At the PBE+D3(BJ) level, V$_{O}^{×}$ (next to 3 Al) in ordered InGa$_{0.5}$Al$_{0.5}$O$_3$ (P-6m2) (30 atoms/cell) shows a computed widest band gap in the vicinity of the Fermi level of 0.806 eV and a computed HOMO-LUMO gap of 0.113 eV.
At the DFT (PBEsol) level, a slab cut parallel to the (110) plane of cesium (thickness: approx. 8 Å) shows an a of 5.371 Å, a cell parameter along the b axis of 7.596 Å, a mean nearest-neighbor separation of 5.365 Å and a vertical height h between the lowest and highest atoms of 5.363 Å.
According to DFT-LDA, the (11-20) surface of BiInAsSb (R3m) (4.1 Å film) (remark: doubtful: it includes the strain energy of another functional's geometry) has a surface energy σ of 0.38 J/m^2.
According to HSE06@PBE, an atomically thin sheet of δ-gallium(II) selenide (2 monolayers) has a computed smallest valence-to-conduction band gap at the same k-point of 2.273 eV. Measurements on GaSe (P63mc) find a band gap of 3.5 eV (film, 1 layer, 77 K, scanning tunnelling spectroscopy).